{"compound": "monoclinic ordered Sc0.6Al0.2In0.2N", "space_group": "Cm", "method": "PBE", "lattice parameter a [angstrom]": 10.00, "unit cell dimension b [angstrom]": 4.515, "c-axis length [angstrom]": 7.034}
{"compound": "rhombohedral LaAlO3", "space_group": "R-3c", "method": "PBEsol", "lattice parameter a [angstrom]": 5.353, "c-axis length [angstrom]": 13.04, "measured": "a = 3.791 Å (rhombohedral perovskite, pseudocubic cell)"}
{"compound": "hexagonal MgS (magnesium sulfide)", "space_group": "P6_3mc", "method": "PBE", "lattice parameter a [angstrom]": 4.035, "c-axis length [angstrom]": 19.66, "crystal density [g cm⁻³]": 2.026, "mean nearest-neighbour distance [angstrom]": 2.465, "separation of the closest pair of atoms [angstrom]": 2.463, "measured": "MgS (Fm-3m): density 2.68 g/cm³ (pycnometry)"}
{"compound": "monoclinic InO9P3", "space_group": "Cc", "method": "PBE", "lattice parameter a [angstrom]": 13.81, "unit cell dimension b [angstrom]": 6.694, "c-axis length [angstrom]": 9.849, "crystal density [g cm⁻³]": 3.227, "mean nearest-neighbour distance [angstrom]": 1.572, "angle between the a and c axes of the conventional cell [degrees]": 127.4, "measured": "density 3.44 g/cm³ (monoclinic, calculated from lattice parameters)"}
{"compound": "trigonal AlAsIn5P5", "space_group": "P3m1", "system": "Cd_Al center, sublattice concentration 1/4", "method": "PBEsol", "lattice parameter a [angstrom]": 4.138, "c-axis length [angstrom]": 20.32, "average bond length at the dopant site (4 nearest neighbors) [angstrom]": 2.559, "change in average atomic volume [%]": 0.631}
{"compound": "Na3Sn", "space_group": "I4/mmm", "method": "PBEsol", "lattice parameter a [angstrom]": 4.802, "c-axis length [angstrom]": 9.506}
{"compound": "monoclinic ordered Ge0.8Si0.2", "space_group": "C2/m", "method": "PBE", "lattice parameter a [angstrom]": 13.37, "unit cell dimension b [angstrom]": 4.039, "c-axis length [angstrom]": 9.871}
{"compound": "Co4Pt3Pd", "space_group": "Pmmm", "system": "Al substituting for Pt (site 3 of 3), 8.33% Al", "method": "PBEsol", "lattice parameter a [angstrom]": 2.637, "unit cell dimension b [angstrom]": 5.283, "c-axis length [angstrom]": 7.341, "average bond length at the dopant site (12 nearest neighbors) [angstrom]": 2.611, "change in average atomic volume [%]": -0.466}
{"compound": "FeB-type SiTi", "method": "PBE", "lattice parameter a [angstrom]": 6.535, "unit cell dimension b [angstrom]": 3.646, "c-axis length [angstrom]": 5.006, "crystal density [g cm⁻³]": 4.229, "mean nearest-neighbour distance [angstrom]": 2.487, "separation of the closest pair of atoms [angstrom]": 2.406, "measured": "a = 6.55, b = 3.64, c = 4.99 Å (published cell of synthetic SiTi, on the paper's own axes), density 4.21 g/cm³ (X-ray)"}
{"compound": "WMoSe2Te2", "space_group": "P3m1", "system": "Sb substituting for Se (next to 3 Mo), 1 in 8", "method": "rev-vdW-DF2", "lattice parameter a [angstrom]": 3.441, "c-axis length [angstrom]": 13.41, "average bond length at the dopant site (3 nearest neighbors) [angstrom]": 2.734, "change in average atomic volume [%]": 0.477}
{"compound": "cubic ordered Sn0.25Si0.75C", "space_group": "P-43m", "system": "P_Si center, sublattice concentration 1/12", "method": "PBEsol", "lattice parameter a [angstrom]": 4.514, "average bond length at the dopant site (4 nearest neighbors) [angstrom]": 1.840, "change in average atomic volume [%]": -0.600}
{"compound": "hexagonal Os", "space_group": "P6_3/mmc", "system": "Ir_Os center, sublattice concentration 1/36", "method": "PBE", "lattice parameter a [angstrom]": 2.754, "c-axis length [angstrom]": 4.349, "average bond length at the dopant site (12 nearest neighbors) [angstrom]": 2.732, "change in average atomic volume [%]": 0.026}
{"compound": "monoclinic ordered Ga0.75Al0.25As", "space_group": "Pm", "method": "PBE", "lattice parameter a [angstrom]": 6.685, "unit cell dimension b [angstrom]": 4.066, "c-axis length [angstrom]": 7.028}
{"compound": "monoclinic CGe2Sn2", "space_group": "Cm", "system": "In_Sn center (site 2 of 4), doped with 25% indium", "method": "r²SCAN", "lattice parameter a [angstrom]": 13.03, "unit cell dimension b [angstrom]": 3.737, "c-axis length [angstrom]": 9.991, "average bond length at the dopant site (2 nearest neighbors) [angstrom]": 2.251, "change in average atomic volume [%]": -1.238}
{"compound": "rhombohedral Bi2GeS2Te2", "space_group": "R3m", "method": "rVV10", "lattice parameter a [angstrom]": 4.215, "c-axis length [angstrom]": 40.43, "crystal density [g cm⁻³]": 6.486, "mean nearest-neighbour distance [angstrom]": 2.894, "average interlayer distance d [angstrom]": 13.48}
{"compound": "rhombohedral ordered InP0.5As0.5", "space_group": "R3m", "system": "Si_In center (next to 4 As), doped with 6.25% silicon", "method": "r²SCAN", "lattice parameter a [angstrom]": 4.238, "c-axis length [angstrom]": 41.41, "average bond length at the dopant site (4 nearest neighbors) [angstrom]": 2.427, "change in average atomic volume [%]": -0.992}
{"compound": "triclinic SSeSn", "space_group": "P1", "system": "Al_Sn center (next to 5 S and 1 Se), sublattice concentration 1/8", "method": "PBE+D3(BJ)", "lattice parameter a [angstrom]": 3.739, "unit cell dimension b [angstrom]": 6.496, "c-axis length [angstrom]": 11.87, "average bond length at the dopant site (6 nearest neighbors) [angstrom]": 2.501, "change in average atomic volume [%]": -4.444}
{"compound": "triclinic ordered Si0.5Ge0.5O2", "space_group": "P1", "method": "PBEsol", "lattice parameter a [angstrom]": 4.984, "unit cell dimension b [angstrom]": 7.187}
{"compound": "tetragonal TaMo4 intermetallic", "space_group": "I4/m", "method": "LDA", "lattice parameter a [angstrom]": 7.026, "c-axis length [angstrom]": 3.141, "crystal density [g cm⁻³]": 12.10, "mean nearest-neighbour distance [angstrom]": 2.709, "separation of the closest pair of atoms [angstrom]": 2.702}
{"compound": "IrPtGe2", "space_group": "Pmc21", "method": "PBE", "lattice parameter a [angstrom]": 3.723, "unit cell dimension b [angstrom]": 6.273, "c-axis length [angstrom]": 5.597, "crystal density [g cm⁻³]": 13.53, "mean nearest-neighbour distance [angstrom]": 2.489, "separation of the closest pair of atoms [angstrom]": 2.488}
{"compound": "trigonal TiS2 (titanium sulfide)", "space_group": "P-3m1", "method": "PBE+D3(BJ)", "lattice parameter a [angstrom]": 3.357, "c-axis length [angstrom]": 5.518, "measured": "a = 3.411 Å (powder X-ray diffraction)"}
{"compound": "tetragonal ordered Sn0.5Si0.5C", "space_group": "P-4m2", "system": "N_C center, sublattice concentration 1/16", "method": "PBE", "lattice parameter a [angstrom]": 3.311, "c-axis length [angstrom]": 4.790, "average bond length at the dopant site (4 nearest neighbors) [angstrom]": 2.079, "change in average atomic volume [%]": -0.349}
{"compound": "CuCrSnS4", "space_group": "Imma", "system": "Ga substituting for Sn, 1 in 4", "method": "PBEsol", "lattice parameter a [angstrom]": 6.946, "unit cell dimension b [angstrom]": 7.185, "c-axis length [angstrom]": 10.09, "average bond length at the dopant site (6 nearest neighbors) [angstrom]": 2.450, "change in average atomic volume [%]": -1.811}
{"compound": "TiTaAl4", "space_group": "Imma", "method": "PBEsol", "lattice parameter a [angstrom]": 3.931, "unit cell dimension b [angstrom]": 3.933, "c-axis length [angstrom]": 24.36}